Simulation summary

Q: What does r²SCAN+D3(BJ) give for ZnMgO2 (P3m1)?
A: The calculated band gap is 2.31 eV.
As measured, Mg0.5Zn0.5O (alloy) has a band gap of 4.5 eV (film, metastable solid solution).

Q: What does GW (G0W0 from PBE) give for BAlN2 (P3m1)?
A: The calculated band gap is 5.61 eV.

Q: What does PBEsol give for Pt4B3 (C2/c)?
A: The calculated band gap is 0.00 eV.

Task: estimate the HSE06@PBE result for SnHf2GeO8 (C2/m).
Answer: calculated band gap 3.22 eV

Q: What does PW91 give for MgCl2 (P42/mnm)?
A: The calculated band gap is 4.52 eV.
In experiments on MgCl2 (R-3m), the band gap is 7.5 eV (estimated from Cl K X-ray emission and absorption spectra).

Task: estimate the PBEsol result for Zr2AgCu3 (P3m1).
Answer: calculated band gap 0.00 eV

Task: estimate the HSEsol result for HfSnS4 (P-3m1).
Answer: calculated band gap 1.63 eV

Task: estimate the HSE06 result for TiSrO3 (P4mm) (in the unit cell of BaTiO3).
Answer: calculated band gap 3.29 eV
Measurements on unstrained TiSrO3 (perovskite, Pm-3m) find a band gap of 3.25 eV (ellipsometry).

Q: What does rVV10 give for ZnCdPb2O4 (I4mm)?
A: The calculated band gap is 0.18 eV.

Task: estimate the LDA result for Y2NBr3 (Ibam).
Answer: calculated band gap 2.69 eV

Task: estimate the PBE+U result for HfTi3O8 (P2/m) (-1.5% biaxial strain in the (100) plane, other dimensions held).
Answer: calculated band gap 2.40 eV

Q: What does r2SCAN give for RhLaAs (I41md)?
A: The calculated band gap is 0.00 eV.

Task: estimate the PBEsol result for NbIr2VO8 (Pm).
Answer: calculated band gap 0.00 eV

Q: What does PBEsol give for B2Al4NAs5 (P3m1)?
A: The calculated band gap is 0.00 eV.

Task: estimate the optB86b-vdW result for Al7Sn (P4/mmm) (in the unit cell of GaAl7).
Answer: calculated band gap 0.00 eV

Task: estimate the LDA result for wurtzite CdS (P63mc) (+2% equibiaxial strain in (0001)).
Answer: calculated band gap 1.16 eV
In the lab, unstrained CdS (P63mc) shows a band gap of 2.42 eV (bulk).

Task: estimate the HSE03 result for In2HN (R3m) (in the unit cell of Li2HN).
Answer: calculated band gap 0.00 eV

Task: estimate the PBE result for orthorhombic Ti2La2O7 (Cmc21) (under +1.5% shear between [001] and [100]).
Answer: calculated band gap 2.97 eV
Measurements on unstrained Ti2La2O7 (monoclinic perovskite, P21) find a band gap of 3.8 eV.

Q: What does LDA (VWN) give for ScAl5N6 (C2/m) (+2% uniaxial strain along [010])?
A: The calculated band gap is 2.33 eV.

Task: estimate the GW (G0W0 from PBE) result for NaRbH2O2 (Pm).
Answer: calculated band gap 5.27 eV

Q: What does rev-vdW-DF2 give for GaInS2 (P3m1)?
A: The calculated band gap is 0.83 eV.

Q: What does GW (G0W0 from PBE) give for ScGe2SbTe5 (P3m1) (-1.2% equibiaxial strain in (0001))?
A: The calculated band gap is 0.57 eV.

Task: estimate the PBE result for SnO2 (I4/m) (under uniaxial strain of +0.8% in the [001] direction).
Answer: calculated band gap 1.62 eV
In the lab, unstrained SnO2 (tetragonal) shows a band gap of 3.6 eV (bulk value).

Task: estimate the revPBE result for BaPbZr2O6 (P4/mmm) (-1.5% uniaxial strain along [110]).
Answer: calculated band gap 3.17 eV